Computed values

Q: What does HSE06 give for Sr3Al3Ge2SbO14 [P321, No. 150]?
A: The theoretical band gap is 5.47 eV.

Task: estimate the HSE06 result for copper aluminum sulfide (Cu2AlS3) [Cc, No. 9].
Answer: theoretical band gap 0.00 eV

Q: What does HSE06 give for LaIr2GaGe [P4/nmm]?
A: The theoretical band gap is 0.00 eV.

Q: What does HSE06 give for Fr2VBr6 [I4/mmm]?
A: The theoretical band gap is 1.68 eV.

Task: estimate the HSE06 result for K3Ga2(PO4)3 [Pna21, No. 33].
Answer: theoretical band gap 5.77 eV

Q: What does HSE06 give for scandium manganese iron germanide (ScMnFeGe2) [I-4m2, No. 119]?
A: The theoretical band gap is 0.00 eV.

Q: What does r²SCAN+rVV10 give for zinc indium antimonide (ZnInSb) [Pnma, No. 62]?
A: The theoretical band gap is 0.00 eV.

Q: What does r²SCAN+rVV10 give for ordered GeI1.5Br0.5 [C2/m, No. 12]?
A: The theoretical band gap is 2.10 eV.

Q: What does r²SCAN+rVV10 give for C10H12N2O3S [P-1, No. 2]?
A: The theoretical band gap is 2.98 eV.

Q: What does HSE06 give for yttrium gold germanide (YAuGe) [P-62m, No. 189]?
A: The theoretical band gap is 0.00 eV.
In experiments on YAuGe (P63mc), the band gap is 0 eV (a metal, no gap).

Q: What does r²SCAN+rVV10 give for Ba2Sr3Bi3 [P63/mcm]?
A: The theoretical band gap is 0.00 eV.

Task: estimate the r²SCAN+rVV10 result for RbKGeS3 [C2/m].
Answer: theoretical band gap 2.53 eV

Task: estimate the HSE06 result for Tb(SO4)(OH) [P21/c] (remark: 4f levels left out).
Answer: theoretical band gap 7.57 eV

Q: What does r2SCAN give for Tl2MnTe3O12 [R-3m, No. 166]?
A: The theoretical band gap is 2.07 eV.

Task: estimate the HSE06 result for PbNp(PO4)2 [R-3, No. 148].
Answer: theoretical band gap 3.99 eV

Q: What does r2SCAN give for lanthanum nickel gallium antimonide (LaNi2GaSb) [P4/nmm, No. 129]?
A: The theoretical band gap is 0.00 eV.